Computed values

Crystal  Space group  Case  Functional  Remark  Result  experiment
scandium indium gallium nitride (Sc₂InGaN₄)  R3m  neutral antisite In on the Ga sublattice, 32-atom cell  PBE0  -  theoretical widest gap near the Fermi level 2.771 eV; theoretical gap between filled and empty levels 2.771 eV  -
epsilon-InSe  P-6m2  -  HSE06+D3(BJ)  -  theoretical widest gap near the Fermi level 1.165 eV; theoretical gap between filled and empty levels 1.165 eV  band gap = 1.31 eV (4 K, near-band-edge photoluminescence peak)
gallium aluminum antimonide (Ga₂AlSb₃)  Pmm2  -  mTASK  -  theoretical widest gap near the Fermi level 1.139 eV; theoretical gap between filled and empty levels 1.139 eV  -
As₃Na₂Pb₄Rb₂Sb  Cm  -  DFT (PBEsol)  -  shear modulus (Hill average) 11.97 GPa; Young's modulus (Hill average) 30.56 GPa; highest zone-centre vibration of the computed cell 175.8 cm⁻¹; energy of mixing from RbNaPb2As2 and RbNaPb2Sb2 in the P3m1 structure 2.861 meV/atom; Poisson's ratio (Hill average) 0.276; longitudinal speed of sound in a polycrystal 2.550 km/s  -
Ca₃O₅S  Imm2  -  DFT (r2SCAN)  doubtful  hole mass (harmonic mean over directions) 3.775 m_e  -
TiPtPd intermetallic  Pnma  Mg dopant on a Ti site, 1 in 8  HISS  -  density of states within about 0.4 eV of the Fermi level 0.383 states/eV per atom  -
Ba₃Ga₂In₂O₁₀Sr  P1  -  B3LYP  doubtful: it includes the strain energy of another functional's geometry  energy of mixing from Ba2InGaO5 and Sr2InGaO5 in the Ima2 structure 2.297 meV/atom  -
Sc₂CoGa intermetallic  -  (110) thin film, about 9 Å thick, with Cu for the outermost Ga  DFT (r2SCAN)  -  density of states within about 0.2 eV of the Fermi level 0.863 states/eV per atom  -